Calculated properties

zinc-blende beryllium selenide (space group F-43m, cubic) | revPBE+D3 | lattice parameter a: 5.073 Å; vs measured: a = 5.139 Å (sphalerite, 298 K)
NdScO3 (space group Pnma) | vdW-DF2 | lattice parameter a: 5.922 Å | unit-cell parameter b: 8.188 Å | c-axis lattice parameter: 5.690 Å; vs measured: a = 5.776, b = 8.003, c = 5.576 Å (orthorhombic perovskite, Pnma setting, powder X-ray diffraction, on the paper's own axes)
Y₂Mo₄O₁₅ (space group P2₁/c, monoclinic) | vdW-DF-cx | lattice parameter a: 6.774 Å | unit-cell parameter b: 9.622 Å | c-axis lattice parameter: 10.552 Å | angle between the a and c axes: 105.29 °; vs measured: a = 6.811, b = 9.583, c = 10.512 Å (monoclinic, single crystal, 293 K, single-crystal X-ray diffraction, on the paper's own axes)
BaSm₂CuO₅ (space group Pnma, orthorhombic) | LDA | lattice parameter a: 12.163 Å | unit-cell parameter b: 5.660 Å | c-axis lattice parameter: 7.156 Å; vs measured: a = 12.405, b = 5.744, c = 7.283 Å (diffraction, on the paper's own axes)
zinc-blende aluminum antimonide | r2SCAN | lattice parameter a: 6.178 Å; vs measured: a = 6.136 Å (zincblende, 298 K)
Re₄Si₇ (space group Cm, monoclinic) | optB88-vdW | lattice parameter a: 23.384 Å | unit-cell parameter b: 3.176 Å | c-axis lattice parameter: 8.351 Å | angle between the a and c axes: 93.07 °
α-phosphorus sesquisulfide (space group Pnma, orthorhombic) | BLYP (remark: it relaxed far from the starting structure) | lattice parameter a: 17.532 Å | unit-cell parameter b: 16.125 Å | c-axis lattice parameter: 23.232 Å; vs measured: a = 10.456, b = 9.548, c = 13.625 Å (diffraction, on the paper's own axes)
hexagonal Pd₂Ge (space group P-62m, hexagonal) | r2SCAN+D4 | lattice parameter a: 6.661 Å | c-axis lattice parameter: 3.492 Å; vs measured: a = 6.712, c = 3.408 Å (Fe2P type)
rock-salt samarium monosulphide, 4f electrons not frozen in the core | r2SCANh | lattice parameter a: 5.914 Å; vs measured: a = 5.97 Å (rock salt, semiconducting state)
KAg₁₁V₄O₁₆ (space group Pbca, orthorhombic) | r2SCAN+D3 | lattice parameter a: 10.413 Å | unit-cell parameter b: 16.314 Å | c-axis lattice parameter: 10.507 Å
CsCuZrS3 (space group Cmcm) | LDA | lattice parameter a: 3.693 Å | unit-cell parameter b: 14.975 Å | c-axis lattice parameter: 9.630 Å; vs measured: a = 3.781 Å (single crystal, 293 K, single-crystal X-ray diffraction, on the paper's own axes)
beta-brass (CuZn) | AM05 | lattice parameter a: 2.908 Å; vs measured: a = 2.945 Å (CsCl type)
L21 Rh₂CuSn | optB86b-vdW | lattice parameter a: 6.171 Å; vs measured: a = 6.146 Å (L21 Heusler, powder, 298 K)
benitoite (BaTiSi₃O₉) | PBE0 | lattice parameter a: 6.649 Å | c-axis lattice parameter: 9.784 Å; vs measured: a = 6.643, c = 9.757 Å (benitoite)
DyCuGe (space group P63mc) | RPBE | lattice parameter a: 4.289 Å | c-axis lattice parameter: 7.421 Å; vs measured: a = 4.231, c = 7.179 Å (polycrystal, 300 K, powder XRD)
Sc3CrO6 (space group R-3) | SCAN | lattice parameter a: 8.754 Å | c-axis lattice parameter: 10.199 Å; vs measured: a = 8.82, c = 10.22 Å
diboron trisulfide-I | RPBE (remark: it relaxed far from the starting structure) | lattice parameter a: 5.796 Å | unit-cell parameter b: 11.028 Å | c-axis lattice parameter: 21.152 Å | angle between the a and c axes: 81.14 °
zinc-blende CdTe (space group F-43m) | HSE06+D3 | lattice parameter a: 6.447 Å; vs measured: a = 6.481 Å (zincblende, 300 K)
Cs₂SnP₂Se₆ (space group P2₁/c, monoclinic) | MS2 | lattice parameter a: 10.387 Å | unit-cell parameter b: 13.258 Å | c-axis lattice parameter: 11.091 Å | angle between the a and c axes: 94.77 °
TlTaS₃ (space group Pnma, orthorhombic) | AM05 | lattice parameter a: 9.275 Å | unit-cell parameter b: 3.471 Å | c-axis lattice parameter: 14.386 Å; vs measured: a = 9.228, b = 3.503, c = 14.209 Å (diffraction, on the paper's own axes)
ZrIrSn (space group P-62c, hexagonal) | revPBE | lattice parameter a: 7.421 Å | c-axis lattice parameter: 7.440 Å; vs measured: a = 7.321, c = 7.322 Å (single crystal, single-crystal X-ray diffraction)
Nb5Ga3 (space group I4/mcm) | HSE06+D3 | lattice parameter a: 10.147 Å | c-axis lattice parameter: 4.963 Å; vs measured: a = 10.32, c = 5.06 Å (W5Si3 type)
Ba₃Ta₂Se₉ (space group P2₁/c, monoclinic) | vdW-DF3-opt2 | lattice parameter a: 7.312 Å | unit-cell parameter b: 12.340 Å | c-axis lattice parameter: 17.531 Å | angle between the a and c axes: 97.35 °; vs measured: a = 7.358, b = 12.374, c = 17.593 Å (monoclinic Ba3TM2Se9 type, 273 K, single-crystal XRD, on the paper's own axes)
Cu3Au-type ScPt₃ | r2SCAN+D3 | lattice parameter a: 3.957 Å; vs measured: a = 3.958 Å (ordered Cu3Au type)